DFT results

cubic Sr2NiWO6 (space group Fm-3m) (at 2 GPa) was studied in DFT-PBE, where its V/N equals 12 Å³/atom. Measurements on Sr2NiWO6 (I4/m) at ambient pressure find a volume of 12.22 Å³/atom (diffraction). Within DFT-r2SCAN, ordered Ga0.5Al0.5N (space group P3m1, trigonal) is found to have a V/N of 11 Å³/atom.